Within LDA, Na3OI in Pm-3m (-2.4% biaxial strain in the (001) plane) is found to have a V/N of 19 Å³/atom.

tetragonal WCrCuAl5 in P4/mmm, No. 123 was studied in SevenNet-l3i5 (machine-learned potential), where its V/N equals 14 Å³/atom.

Experimentally, Co (Fm-3m) has a volume of 11.17 Å³/atom (diffraction). beta-cobalt metal was studied in r²SCAN, where its V/N equals 11 Å³/atom.

As measured, ZnO (P63mc) has a volume of 11.90 Å³/atom (298 K, diffraction). Within LDA, tetragonal zinc monoxide (ZnO) in P4/nmm, No. 129 (remark: doubtful: it relaxed to a cell whose proportions differ from the given one's by over 8%) is found to have a V/N of 10 Å³/atom.

monoclinic Ge2Bi2SeSTe3 in Cm, No. 8 (under 2 GPa) was studied in MACE-MPA-0 (machine-learned potential), where its V/N equals 29 Å³/atom.

hexagonal ordered W0.5Mo0.5S2 in P-6m2, No. 187 (under 2 GPa) was studied in MACE-MPA-0+D3(BJ) (machine-learned potential), where its V/N equals 17 Å³/atom.

Within PBE, cubic Ni3ZnN in Pm-3m, No. 221 is found to have a V/N of 11 Å³/atom.

CuInSSe in I212121 was studied in MACE-MPA-0 (machine-learned potential), where its V/N equals 24 Å³/atom.

Within PBEsol, monoclinic NiAl2B6 in C2/m, No. 12 is found to have a V/N of 8 Å³/atom.

Experimentally, unstrained MgGd2Ge2 (P4/mbm) has a volume of 22.77 Å³/atom (diffraction). Within PBE, MgGd2Ge2 in P4/mbm (+0.75% uniaxial strain along [001]) is found to have a V/N of 23 Å³/atom.

In experiments on CdTe (F-43m), the volume is 34.01 Å³/atom (diffraction). Within Stillinger-Weber (force field), wurtzite CdTe in P63mc is found to have a V/N of 34 Å³/atom.

orthorhombic SrPbSn2O6 in Pmm2, No. 25 was studied in PBE, where its V/N equals 14 Å³/atom.

Measurements on unstrained LiLaTiO4 (P4/nmm) find a volume of 12.28 Å³/atom (diffraction). Within PET-OMAD-S (machine-learned potential), LiLaTiO4 in P4/nmm (-2.25% biaxial strain in the (001) plane) (remark: doubtful: it relaxed to a cell whose proportions differ from the given one's by over 8%) is found to have a V/N of 12 Å³/atom.

In experiments on LiNbO3 (R3c), the volume is 10.62 Å³/atom (diffraction). Within SevenNet-0 (machine-learned potential), LiNbO3 in R3 (R3 order with 43% unlike pairs) is found to have a V/N of 12 Å³/atom.

Measurements on Nb2O5 (C2/c) find a volume of 11.91 Å³/atom (diffraction). Within PBEsol, Nb2O5 in Pmmn is found to have a V/N of 14 Å³/atom.

As measured, unstrained TlGaSe2 (I4/mcm) has a volume of 26.01 Å³/atom (diffraction). Within PBE, TlGaSe2 in I222 (+1% uniaxial strain along [010]) is found to have a V/N of 28 Å³/atom.

monoclinic ordered W0.75Mo0.25SSe in Pm, No. 6 (under uniaxial strain of +1.5% in the [010] direction) was studied in GFN1-xTB (tight binding), where its V/N equals 18 Å³/atom.

Experiment gives BN (P63/mmc) a volume of 9.04 Å³/atom (diffraction). h-BN in P63/mmc was studied in GFN1-xTB (tight binding), where its V/N equals 9 Å³/atom.

Within rSCAN, cubic ReNiP in F-43m, No. 216 is found to have a V/N of 14 Å³/atom.

As measured, unstrained Li2Si2O5 (Ccc2) has a volume of 11.23 Å³/atom (293 K, diffraction). Li2Si2O5 in Ccc2 (+1% biaxial strain in the (001) plane) was studied in PET-MAD-S 1.6 (machine-learned potential), where its V/N equals 11 Å³/atom.

Ti2IrPdSi4 in Pm (+1.5% biaxial strain in the (001) plane) was studied in r²SCAN, where its V/N equals 15 Å³/atom.

Within LDA, pyrite-type CdS2 in Pa-3 is found to have a V/N of 20 Å³/atom.

Measurements on AuAl2 (Fm-3m) at ambient pressure find a volume of 18.00 Å³/atom (diffraction). Within PBE, purple plague (gold dialuminide) in Fm-3m, No. 225 (under 6 GPa) is found to have a V/N of 18 Å³/atom.

Measurements on LiCoO2 (R-3m) find a volume of 8.06 Å³/atom (diffraction). Within PET-OMat-S (machine-learned potential), LiCoO2 in P4/mmm is found to have a V/N of 9 Å³/atom.

In the lab, unstrained V3Pb (Pm-3n) shows a volume of 15.04 Å³/atom (diffraction). A15 V3Pb (under uniaxial strain of -0.8% in the [111] direction) was studied in SevenNet-0 (machine-learned potential), where its V/N equals 16 Å³/atom.

hexagonal LiCdSn in P6_3/mmc, No. 194 was studied in PBEsol, where its V/N equals 22 Å³/atom.

Within PBEsol, trigonal ScGaSb2 in P3m1, No. 156 is found to have a V/N of 32 Å³/atom.

Within PET-OMat-S (machine-learned potential), hexagonal Co5Ni2SiGe3 in P-6m2, No. 187 (under 12 GPa) is found to have a V/N of 11 Å³/atom.

Experiment gives unstrained Al2Cu (I4/mcm) a volume of 14.96 Å³/atom (diffraction). C16 Al2Cu (biaxially strained by +3% in the (001) plane) was studied in PET-OMat-S (machine-learned potential), where its V/N equals 15 Å³/atom.

orthorhombic K4NaAgCl6 in Cmmm, No. 65 was studied in MACE-MPA-0+D3(BJ) (machine-learned potential), where its V/N equals 28 Å³/atom.

Within r²SCAN, hexagonal MoRuN2 in P6_3/mmc, No. 194 is found to have a V/N of 10 Å³/atom.

monoclinic ordered Cd0.6Hg0.2Zn0.2Se in Cm, No. 8 (Cm site ordering, fraction of unlike pairs = 67%) was studied in PET-OMAD-S (machine-learned potential), where its V/N equals 27 Å³/atom.